First-principles data

Calculations on B4PN3 (Cm) with DFT-PBEsol yield a ρ_calc of 3.319 g/cm^3, a mean NN distance of 1.626 Å, a unit-cell edge length a of 10.21 Å, a b-axis length of 2.704 Å, a c-axis length of 4.748 Å and a lattice angle β of the conventional cell of 117.5 deg.
In experiments on unstrained CsAu (CsCl type, Pm-3m), the density is 7.065 g/cm³. With DFT-PBEsol, we obtain for CsAu (Pm-3m) (+0.8% biaxial strain in the (110) plane) a ρ_calc of 7.577 g/cm^3, a mean NN distance of 3.592 Å, a shortest Au–X distance (X in the first shell) of 3.592 Å, a distance from gold to the furthest atom in its first coordination sphere of 3.623 Å and a (110) out-of-plane strain of -0.496 %.
With DFT-PBEsol, we obtain for BAlN2 (P-4m2) a ρ_calc of 3.389 g/cm^3, a mean NN distance of 1.693 Å, a unit-cell edge length a of 2.796 Å, a c-axis length of 4.126 Å and a ⟨d⟩ from the B site to its 4 NNs of 1.643 Å.
As measured, unstrained Al (cubic, Fm-3m) has a density of 2.702 g/cm³. With DFT-PBEsol, we obtain for face-centered cubic aluminium (under uniaxial strain of -2% in the [001] direction) a ρ_calc of 2.795 g/cm^3, a mean NN distance of 2.818 Å, a shortest Al–X distance (X in the first shell) of 2.818 Å, a distance from aluminum to the furthest atom in its first coordination sphere of 2.855 Å and a ⟨ε⊥⟩ of 0.592 %.
Calculations on Co2ZrSi2 (Fmmm) with DFT-PBEsol yield a ρ_calc of 6.698 g/cm^3, a mean NN distance of 2.350 Å and an average distance d_avg from Zr to the 16 nearest atoms of 2.949 Å.
Calculations on AlCuTi2 (P4/mmm) with DFT-PBEsol yield a ρ_calc of 5.252 g/cm^3, a mean NN distance of 2.695 Å, a unit-cell edge length a of 2.803 Å, a c-axis length of 7.498 Å and a ⟨d⟩ from the Cu site to its 8 NNs of 2.660 Å.
Experiment gives YAl3 (phase not stated) a density of 3.613 g/cm³ (X-ray density). With DFT-PBEsol, we obtain for L12 YAl3 (Pm-3m) a ρ_calc of 3.749 g/cm^3, a mean NN distance of 2.985 Å, a unit-cell edge length a of 4.222 Å and a ⟨d⟩ from the Al site to its 12 NNs of 2.985 Å.
Calculations on In2Sn (Fm-3m) with DFT-PBEsol yield a ρ_calc of 6.434 g/cm^3, a mean NN distance of 3.079 Å, a unit-cell edge length a of 7.111 Å and a ⟨d⟩ from the Sn site to its 8 NNs of 3.079 Å.
With DFT-PBEsol, we obtain for LiMgRhSn (F-43m) a ρ_calc of 6.574 g/cm^3, a mean NN distance of 2.748 Å, a unit-cell edge length a of 6.345 Å and a ⟨d⟩ from the Rh site to its 8 NNs of 2.748 Å.
In the lab, NbB (Cmcm) shows a density of 7.57 g/cm³ (δ, orthorhombic, theoretical density from lattice) and a = 3.296, b = 8.722, c = 3.165 Å (polycrystal, 295 K, powder X-ray diffraction, on the paper's own axes). With DFT-PBEsol, we obtain for CrB-type niobium monoboride (Cmcm) a ρ_calc of 7.674 g/cm^3, a mean NN distance of 2.136 Å, a unit-cell edge length a of 3.277 Å, a b-axis length of 8.690 Å, a c-axis length of 3.153 Å and a ⟨d⟩ from the Nb site to its 7 NNs of 2.426 Å.
With DFT-PBEsol, we obtain for SnAuAg (I4/mmm) a ρ_calc of 11.91 g/cm^3, a mean NN distance of 2.768 Å, a unit-cell edge length a of 4.100 Å, a c-axis length of 14.05 Å and a ⟨d⟩ from the Ag site to its 12 NNs of 2.948 Å.
Experiment gives InPd2Lu (Fm-3m) a = 6.635 Å (powder X-ray diffraction). Calculations on Heusler InPd2Lu with DFT-PBEsol yield a ρ_calc of 11.51 g/cm^3, a mean NN distance of 2.866 Å, a unit-cell edge length a of 6.619 Å and a ⟨d⟩ from the Lu site to its 8 NNs of 2.866 Å.
With DFT-PBEsol, we obtain for L12 CuPt3 (Pm-3m) a ρ_calc of 19.01 g/cm^3, a mean NN distance of 2.716 Å, a unit-cell edge length a of 3.841 Å, an average distance d_avg from Pt to the 12 nearest atoms of 2.716 Å and an average distance d_avg from Cu to the 12 nearest atoms of 2.716 Å.
In experiments on unstrained YB6 (Pm-3m), the density is 3.723 g/cm³ (X-ray density). Calculations on YB6 (yttrium hexaboride) (Pm-3m) (biaxially strained by +3% in the (001) plane) with DFT-r2SCAN yield a ρ_calc of 3.532 g/cm^3, a mean NN distance of 1.862 Å, a shortest Y–X distance (X in the first shell) of 3.049 Å, a distance from yttrium to the furthest atom in its first coordination sphere of 3.087 Å and a (001) out-of-plane strain of -0.359 %.
Calculations on BeLiSb (P4/nmm) with DFT-PBEsol yield a ρ_calc of 4.335 g/cm^3, a mean NN distance of 2.632 Å, a unit-cell edge length a of 4.025 Å, a c-axis length of 6.514 Å and a ⟨d⟩ from the Sb site to its 4 NNs of 2.528 Å.
With DFT-PBEsol, we obtain for ordered Hf0.5Zr0.5C (P4/mmm) a ρ_calc of 9.778 g/cm^3, a mean NN distance of 2.319 Å, a unit-cell edge length a of 3.280 Å, a c-axis length of 4.637 Å and a ⟨d⟩ from the Zr site to its 6 NNs of 2.319 Å.
With DFT-PBEsol, we obtain for CuLuS2 (P3m1) a ρ_calc of 6.690 g/cm^3, a mean NN distance of 2.362 Å, a unit-cell edge length a of 3.803 Å, a c-axis length of 5.997 Å and a ⟨d⟩ from the Lu site to its 6 NNs of 2.666 Å.
Calculations on Mo3NbN4 (P-6m2) with DFT-PBEsol yield a ρ_calc of 9.056 g/cm^3, a mean NN distance of 2.159 Å, a unit-cell edge length a of 2.856 Å, a c-axis length of 11.34 Å and a ⟨d⟩ from the Nb site to its 6 NNs of 2.182 Å.
With DFT-r2SCAN, we obtain for ordered Zr0.75Ti0.25N (Pm-3m) a ρ_calc of 6.800 g/cm^3, a mean NN distance of 2.259 Å, a unit-cell edge length a of 4.518 Å and a ⟨d⟩ from the Ti site to its 6 NNs of 2.259 Å.
Experimentally, Cs2NiF6 (Fm-3m) has a = 8.92 Å (cubic). Calculations on Cs2NiF6 (caesium hexafluoronickelate(IV)) (Fm-3m) with DFT-PBEsol yield a ρ_calc of 4.210 g/cm^3, a mean NN distance of 2.094 Å, a unit-cell edge length a of 8.844 Å and a ⟨d⟩ from the Cs site to its 12 NNs of 3.155 Å.
With DFT-PBEsol, we obtain for WTiN (P4/nmm) a ρ_calc of 11.62 g/cm^3, a mean NN distance of 2.130 Å, a unit-cell edge length a of 3.019 Å, a c-axis length of 7.706 Å and an average distance from the Ti site to its first coordination shell of 2.115 Å.
With DFT-PBEsol, we obtain for RuNbSi (F-43m) a ρ_calc of 7.348 g/cm^3, a mean NN distance of 2.535 Å, a unit-cell edge length a of 5.855 Å and a ⟨d⟩ from the Nb site to its 4 NNs of 2.535 Å.
With DFT-PBEsol, we obtain for TaVCP (P-6m2) a ρ_calc of 7.538 g/cm^3, a mean NN distance of 2.203 Å, a unit-cell edge length a of 3.984 Å, a c-axis length of 4.406 Å and a ⟨d⟩ from the P site to its 5 NNs of 2.261 Å.
Calculations on ordered Ga0.5Al0.5N (R3m) with DFT-PBEsol yield a ρ_calc of 4.737 g/cm^3, a mean NN distance of 1.905 Å, a unit-cell edge length a of 3.139 Å, a c-axis length of 15.38 Å and a ⟨d⟩ from the N site to its 4 NNs of 1.922 Å.